{"formula": "orthorhombic Cd4HgS4Se(010)", "sg": "Imm2", "case": "8.3 Å film", "xc": "HISS", "computed band gap [eV]": 2.30}
{"formula": "Ba3Pd2Ga2", "sg": "Immm", "case": "(100) surface, 4.3 Å film", "xc": "r2SCAN+SOC", "computed band gap [eV]": 0.00}
{"formula": "trigonal Cd2ZnS2Te(11-20)", "sg": "P3m1", "case": "4.1 Å film", "xc": "HSE03+SOC", "computed band gap [eV]": 2.88}
{"formula": "MoPtPd", "sg": "Imm2", "case": "(010) surface, 9.8 Å film", "xc": "HSE06", "computed band gap [eV]": 0.00}
{"formula": "monoclinic Sc3SiSe(100)", "sg": "P21/m", "case": "14.9 Å film", "xc": "PBEsol", "computed band gap [eV]": 0.00}
{"formula": "rhombohedral SrMgZn2(11-20)", "sg": "R-3m", "case": "6.9 Å film", "xc": "r2SCAN", "computed band gap [eV]": 0.00}
{"formula": "monoclinic InGa2Al2P5(010)", "sg": "Cm", "case": "5.9 Å film", "xc": "HSE06", "computed band gap [eV]": 1.22}
{"formula": "trigonal ScRu3Sn2(10-10)", "sg": "P-3m1", "case": "11.7 Å film", "xc": "PBEsol", "computed band gap [eV]": 0.00}
{"formula": "tetragonal Zr2NbIn", "sg": "P4/mmm", "xc": "r2SCAN", "computed band gap [eV]": 0.00}
{"formula": "Sc6RhAs2", "sg": "P-62m", "case": "(10-10) surface, 6.3 Å film", "xc": "HSE06", "computed band gap [eV]": 0.00}
{"formula": "Pb8Cd2Te3SSe6", "sg": "Pm", "xc": "GAM", "computed band gap [eV]": 0.67}
{"formula": "orthorhombic TaAlB(100)", "sg": "Cmcm", "case": "9.9 Å film", "xc": "PBEsol", "computed band gap [eV]": 0.00}
{"formula": "hexagonal InSnSb(11-20)", "sg": "P63mc", "case": "8.5 Å film", "xc": "LDA", "computed band gap [eV]": 0.00}
{"formula": "rhombohedral Zr2InN(11-20)", "sg": "R-3m", "case": "6.5 Å film", "xc": "HSE12s", "computed band gap [eV]": 0.00}
{"formula": "rhombohedral Sc3IrO", "sg": "R-3c", "xc": "r2SCAN+D3(BJ)-ATM", "computed band gap [eV]": 0.00}
{"formula": "hexagonal LiO (lithium peroxide)", "sg": "P-6m2", "xc": "r2SCAN50", "computed band gap [eV]": 8.44, "lab value": "LiO (P63/mmc): optical gap 3.0 eV (powder, 295 K, UV/Vis diffuse reflectance)"}